Calculated properties

Within PET-OMat-S (machine-learned potential), In₄PAs₂Sb (Pmm2, #25) ((001) in-plane biaxial strain of +2.4%) is found to have an energy relative to the unstrained cell of 6.818 meV/atom and a mean in-plane stress, positive in tension of 1.478 GPa. Within PBEsol, cubic CsCdCl3 (Pm-3m) is found to have a computed band gap of 1.6 eV. When CsCdCl3 (P63/mmc) is measured, the optical gap is 4.75 eV (optical absorption). Within PW91, L10 NiFe (P4/mmm, #123) ((001) in-plane biaxial strain of -0.5%) is found to have a magnetic moment of 1.6 μB/atom. Measurements on unstrained Fe0.5Ni0.5 (alloy, Fm-3m) find a saturation moment per atom of 1.56 μB (single crystal, 300 K, disordered, volume magnetization). Within LDA, nitratine (sodium nitrate) ([0001], [11-20] shear strain component = +2.25%) is found to have an electron effective mass of 2.27 m_e.